Simulation summary

We ran PET-OMAD-S (machine-learned potential) on chalcopyrite zinc germanium arsenide and found that its elastic constant C44 is 47.28 GPa, its Poisson's ratio (Hill average) is 0.263, its longitudinal speed of sound in a polycrystal is 4.636 km/s, its transverse speed of sound in a polycrystal is 2.630 km/s and its elastic Debye temperature is 308.6 K. When it is measured, the transverse speed of sound is 2.73 km/s and the Debye temperature is 263 K (from elastic constants).
When fluorite-type lutetium dihydride is calculated with DFT-PBEsol, the elastic constant C44 is 80.09 GPa, the Poisson's ratio (Hill average) is 0.248, the longitudinal speed of sound in a polycrystal is 4.304 km/s, the transverse speed of sound in a polycrystal is 2.492 km/s and the elastic Debye temperature is 379.9 K. Experimentally, it has a Debye temperature of 361 K.
When AgLaSb2 (P4/nmm) (at a pressure of 4 GPa) is calculated with DFT-PBEsol, the elastic constant C44 is 48.10 GPa, the Poisson's ratio (Hill average) is 0.295, the longitudinal speed of sound in a polycrystal is 4.130 km/s, the transverse speed of sound in a polycrystal is 2.226 km/s and the elastic Debye temperature is 255.6 K. Measurements on AgLaSb2 (layered tetragonal Sb-square-net structure, P4/nmm) at ambient pressure find a Debye temperature of 260 K (single crystal, calorimetric, relaxation calorimetry).
We ran DFT-PBEsol on cubic strontium fluoride (Fm-3m) and found that its elastic constant C44 is 31.79 GPa, its Poisson's ratio (Hill average) is 0.299, its longitudinal speed of sound in a polycrystal is 5.257 km/s, its transverse speed of sound in a polycrystal is 2.816 km/s and its elastic Debye temperature is 371.6 K. Measurements on it find a C44 of 31.7 GPa (single crystal), a Poisson's ratio of 0.29 (cubic, polycrystal, 293 K), a longitudinal speed of sound of 5.435 km/s (fluorite), a transverse speed of sound of 2.852 km/s (260 K, Hill average of single-crystal elastic constants) and a Debye temperature of 380 K (from elastic constants, ultrasonic elastic constants at low temperature).